Ir1 Ni1 O6 Sr3 (space group R-3c) was studied in DFT (PBEsol), where its largest local magnetic moment (spin contribution) equals 1.276 μ_B. When it is measured, the ordered moment is 1.5 μB (rhombohedral chain structure (K4CdCl6-type), for Ni, 2 K, neutron powder diffraction).

Se5 Ta1 V1 (space group I4mm) (external pressure of 1 GPa) was studied in DFT (PBE) (remark: doubtful), where its largest local magnetic moment (spin contribution) equals 0.437 μ_B.

Within HSEsol, Mn2 Sb2 Te5 (space group P-3m1) (FM state) is found to have a largest local magnetic moment (spin contribution) of 4.471 μ_B.

NaTmO2 (space group I41/amd) was studied in DFT (LDA), where its largest local magnetic moment (spin contribution) equals 1.770 μ_B.

Within RPBE, Ba3IrMn2O9 (space group R3m) (-4.5% biaxial strain in the (0001) plane, other dimensions held) is found to have a largest local magnetic moment (spin contribution) of 2.438 μ_B.

Within HSEsol, an atomically thin sheet of Br1 Cl1 Co1 (under an in-plane biaxial strain of +1%) is found to have a largest local magnetic moment (spin contribution) of 2.645 μ_B.

Within DFT (r2SCAN), Cr1 Ge1 O3 (space group P-1) is found to have a largest local magnetic moment (spin contribution) of 3.640 μ_B.

Within hybrid DFT (HSE06), Mn4P (space group Pm-3m) (remark: not the ground state) is found to have a largest local magnetic moment (spin contribution) of 4.411 μ_B.

Li1 Mn1 O4 Si1 (space group P2_12_12_1) was studied in DFT (r2SCAN), where its largest local magnetic moment (spin contribution) equals 3.790 μ_B.

Within DFT (r2SCAN), Ba4La2Fe6O13 (space group Fmmm) is found to have a largest local magnetic moment (spin contribution) of 3.460 μ_B.

Within DFT (r2SCAN), Cd1 F6 Fe1 K2 (space group P4/mmm) is found to have a largest local magnetic moment (spin contribution) of 3.680 μ_B.

Within TPSS, Ba1 Bi1 Fe1 O6 Sr1 (space group F-43m) (remark: not the ground state) is found to have a largest local magnetic moment (spin contribution) of 2.497 μ_B.

Cd1 Ni1 Pd2 (space group Pmm2) (FM state) was studied in TPSS, where its largest local magnetic moment (spin contribution) equals 0.301 μ_B.

Within DFT (r2SCAN), Cs1 F5 Fe2 (space group C2/c) is found to have a largest local magnetic moment (spin contribution) of 3.710 μ_B.

A sheet of NiO8Cl2 (-0.5% biaxial strain in its plane) was studied in PBEsol+U, where its largest local magnetic moment (spin contribution) equals 1.722 μ_B, its ΔE vs. the undeformed cell equals 0.153 meV/atom and its average in-plane stress (tensile positive) equals -0.295 N/m.

V2WTiO8 (space group Pm) (on the lattice of Nb2WTiO8) was studied in DFT (PBE) (remark: doubtful), where its largest local magnetic moment (spin contribution) equals 1.689 μ_B.

Fe1 Mg1 Mo2 O8 (space group C2/m) was studied in PBE+U, where its largest local magnetic moment (spin contribution) equals 3.750 μ_B.

NaFe2AgF7 (space group Imma) was studied in DFT (r2SCAN), where its largest local magnetic moment (spin contribution) equals 4.190 μ_B.

O14 P4 Sr1 V2 (space group P-1) (uniaxial strain ∥ [010]: -0.75%) was studied in DFT (PBEsol), where its largest local magnetic moment (spin contribution) equals 1.880 μ_B, its ΔE vs. the undeformed cell equals 0.193 meV/atom and its axial stress under uniaxial loading (tensile positive) equals -0.673 GPa.

Within DFT (r2SCAN), Sr3MoCrO7 (space group I4mm) is found to have a largest local magnetic moment (spin contribution) of 2.750 μ_B.

Co2 O5 Rb4 (space group C2/c) was studied in PBE+U, where its largest local magnetic moment (spin contribution) equals 2.880 μ_B.

Mo1 Re1 S2 Se2 (space group P3m1) was studied in hybrid DFT (HSE06) (remark: doubtful), where its largest local magnetic moment (spin contribution) equals 0.858 μ_B.

Within DFT (PBEsol), Al2 Fe1 La3 O9 (space group P4/mmm) (under biaxial strain of -2% in the (001) plane) (remark: doubtful) is found to have a largest local magnetic moment (spin contribution) of 2.057 μ_B and a ΔE vs. the undeformed cell of 12.23 meV/atom.

HfZr2Mn2Ge6 (space group Pmmn) was studied in DFT (PBE), where its largest local magnetic moment (spin contribution) equals 2.040 μ_B.

Mg4 O7 V2 (space group Cmce) was studied in PBE+U, where its largest local magnetic moment (spin contribution) equals 1.840 μ_B.

Within HSE03, S6 Sn2 V1 (space group P-3m1) is found to have a largest local magnetic moment (spin contribution) of 1.107 μ_B.

Within PBE+U, Na2 Ni1 O3 Rb1 (space group Pmmn) is found to have a largest local magnetic moment (spin contribution) of 1.900 μ_B.

V4Bi2O9 (space group Pbam) was studied in PBE+U, where its largest local magnetic moment (spin contribution) equals 1.920 μ_B.

Within DFT (PBE), TaNi9Al2 (space group P4/mmm) is found to have a largest local magnetic moment (spin contribution) of 0.090 μ_B.

Fe1 Hg1 Mn1 O4 (space group Pc) was studied in DFT (r2SCAN), where its largest local magnetic moment (spin contribution) equals 4.040 μ_B.

KNa2Mn2O4 (space group Cmcm) was studied in PBE+U, where its largest local magnetic moment (spin contribution) equals 3.730 μ_B.

Within PBEsol+U, Fe1 Nb1 O6 Pb2 (space group Pmm2) (spins antiparallel between neighbouring (010) planes) is found to have a largest local magnetic moment (spin contribution) of 4.173 μ_B. Experiment gives PbFe0.5Nb0.5O3 (alloy, rhombohedral perovskite, R3) an ordered moment of 2.55 μB (polycrystal, for Fe, 4.2 K, neutron diffraction).